Crystal & Space group & Case & experimental value & Functional & Average volume per atom [Å³/atom] \\
\hline
Nb2AsP & Cc & - & - & r2SCAN & 17 \\
Sc2MnS4 & Fd-3m & +1.6% uniaxial strain along [001] & unstrained Sc2MnS4 (Fd-3m): volume 21.30 Å³/atom (diffraction) & PBE & 21 \\
triclinic Li$_2$W$_2$O$_7$ (lithium tungsten oxide) & P$\bar{1}$ & ε$_{biax}$ = -2% in the (001) plane & unstrained Li2W2O7 (P-1): volume 12.26 Å³/atom (diffraction) & optB88-vdW & 12 \\
marcasite-type RuAs$_2$ & Pnnm & ε$_{biax}$ = +2.4% in the (001) plane & unstrained RuAs2 (Pnnm): volume 16.61 Å³/atom (diffraction) & MACE-MPA-0 (machine-learned potential) & 18 \\